Compound; Symmetry; experiment; Theory; Result
Lu2Pd2Pb; P4/mbm; volume = 21.07 Å³/atom (diffraction); DFT-r2SCAN; V/N 21.3 Å³/atom
cubic Y3CdC; Pm-3m, #221; -; r2SCAN+rVV10; "width of the hyperbolic energy window 0.00 eV; C* 10; lightness index L* 72; a* -2; b* -10; minimum plasma frequency over polarization directions 1.97 eV"